DFT (PBEsol) predicts that BaAu3TlIn2 (space group Pm, monoclinic) has a ΔEf of -0.45 eV atom⁻¹.
MS0 predicts that ordered Ta0.75Nb0.25W (space group I4mm, tetragonal) has a computed energy band gap of 0.00 eV.
r²SCAN+rVV10 gives In substituting for Ti (site 2 of 2) in AgCrTiS4 (space group P2) (1 in 4) (remark: doubtful: the moment doesn't fit the electron count, so bands are partly filled on this k-mesh) a net spin magnetic moment per cell of 11.3 μB and a maximum atom-resolved spin moment of 2.825 μB.
r²SCAN+SOC gives a neutral missing N atom (V_{N}) (site 4 of 5) in Hf2Nb4CN5 (space group P3m1, trigonal) (48-atom cell) an electronic density of states near the Fermi level (within about 0.4 eV) of 0.359 states/eV per atom.
MS-B86bl gives Bi substituting for Mn in CsMnCl3 (space group Pm-3m) (1 in 8) (remark: doubtful: it includes the strain energy of another functional's geometry) an energy of substitution of 2.70 eV.
r²SCAN+D3(BJ) gives alpha-tin(II) oxide an atomic volume of 17.2 Å^3/atom. When it is measured, the volume is 17.46 Å³/atom (diffraction).
DFT (PBEsol) gives PtNiSb4 (space group P2/m, monoclinic) (remark: without LO-TO splitting) a maximum zone-center phonon frequency (no LO-TO splitting) of 250 1/cm.
HSE06 hybrid DFT predicts that a neutral Ga interstitial in Y3TiGa12 (space group P4/mmm) (32-atom cell) has an electronic density of states near the Fermi level (within about 0.4 eV) of 0.336 states/eV per atom.
HSEsol predicts that Ag6GaSn (space group P4/mmm, tetragonal) (remark: doubtful) has an electronic density of states near the Fermi level (within about 0.4 eV) of 0.239 states/eV per atom.
optPBE-vdW predicts that a neutral missing O atom (V_{O}) in YbBi2O4Cl (space group P4/mmm, tetragonal) (32-atom cell) (remark: doubtful: the average over energy may be far from the value at the Fermi level itself, and can even change the other way) has an electronic density of states near the Fermi level (within about 0.4 eV) of 0.522 states/eV per atom.
HISS+SOC gives the (001) face of Ta2RuPt (space group C2/m, monoclinic) (4.8 Å film) a computed energy band gap of 0.00 eV.
DFT-LDA gives the (11-20) face of Mo4GaGeC2 (space group P-6m2, hexagonal) (7.7 Å film) an electronic density of states near the Fermi level (within about 0.2 eV) of 0.610 states/eV per atom.
DFT (PBEsol) gives a (001)-oriented film of EuCrO3 (about 8 Å thick) (remark: not the ground state) a net spin moment of 1.80 μB per atom.
WC predicts that Zr2Ru3NiSi3 (space group Amm2, orthorhombic) has an electronic density of states near the Fermi level (within about 0.4 eV) of 0.623 states/eV per atom.
DFT-LDA gives the (100) surface of Hf2WGa2 (space group P4/mbm) (3.4 Å film) a computed energy band gap of 0.00 eV.
rev-vdW-DF2 gives the (100) face of MgLaIrGe2 (space group I-4m2, tetragonal) (10.4 Å film) a vacuum work function of 3.80 eV.
DFT-LDA gives a neutral missing K atom (V_{K}) in ordered Rb0.5K0.5PbAs (space group P3m1, trigonal) (24-atom cell, from the pure elements) (remark: doubtful: it includes the strain energy of another functional's geometry) a ΔEf of 2.21 eV.
r2SCAN meta-GGA gives the (010) surface of Sc2Ru3Al (space group Cmmm) (13.1 Å film) a vacuum work function of 4.22 eV.
r²SCAN+SOC gives the (0001) face of Ta2Mo5 (space group R-3m, rhombohedral) (12.8 Å film) (remark: doubtful: it includes the strain energy of another functional's geometry) a surface energy of 3.12 J/m².
mBEEF predicts that the (10-11) face of Mo3N2 (space group R-3m, rhombohedral) (7.3 Å film) has an electronic density of states near the Fermi level (within about 0.2 eV) of 0.516 states/eV per atom.
DFT (PBEsol) predicts that the (10-10) face of NbCu2 (space group P63/mmc, hexagonal) (12.5 Å film) has an electronic density of states near the Fermi level (within about 0.2 eV) of 1.123 states/eV per atom.
r2SCAN meta-GGA predicts that the (11-20) face of Co4PtNi2 (space group R3m, rhombohedral) (3.8 Å film) has a surface energy of 2.25 J/m².
r²SCAN+D3(BJ) predicts that a substitutional Ti impurity at the vanadium site (Ti_{V}) in MgVO2 (space group I41/amd, tetragonal) (1 in 8) has a net spin magnetic moment per cell of 1 μB and a maximum atom-resolved spin moment of 2.292 μB.
PET-MAD-S 1.6 (machine-learned potential) predicts that Ta6CN5 (space group Amm2, orthorhombic) has a B0 of 272 GPa.
DFT (PBEsol) predicts that the (10-10) face of RuIr2Co2 (space group P-3m1, trigonal) (6.9 Å film) has a vacuum work function of 4.83 eV.
DFT (PBEsol) gives the (110) face of V8Al (space group I4/mmm, tetragonal) (18.9 Å film) a surface energy of 2.99 J/m².
BEEF-vdW predicts that Nb4Ga2BC (space group P-31m, trigonal) has an atomic volume of 15.0 Å^3/atom.
DFT (PBEsol) predicts that a neutral missing Se atom (V_{Se}) in ordered ScSe0.25S0.75 (space group Pm-3m, cubic) (32-atom cell, from the pure elements) (remark: doubtful) has a ΔEf of 3.03 eV.
HSE06 hybrid DFT predicts that a substitutional Be impurity at the Al site (Be_{Al}) (next to 4 As) in ordered AlP0.25As0.75 (space group P-4m2, tetragonal) (1 in 16) (remark: doubtful: it includes the strain energy of another functional's geometry) has an energy of substitution of 1.82 eV.
HSE06 hybrid DFT gives the (110) face of Ra2CaSeO6 (space group Fm-3m, cubic) (5.9 Å film) a computed smallest valence-to-conduction band gap at the same k-point of 2.881 eV.
DFT (PBEsol) gives a neutral Au-on-Pd antisite defect (Au_{Pd}) (site 1 of 5) in Pd12Au3Bi (space group P4/mmm, tetragonal) (32-atom cell, from the pure elements) a ΔEf of -0.13 eV.
DFT (PBEsol) predicts that the (001) face of RuBiO4 (space group P21/c, monoclinic) (7.3 Å film) has a surface energy of 0.65 J/m².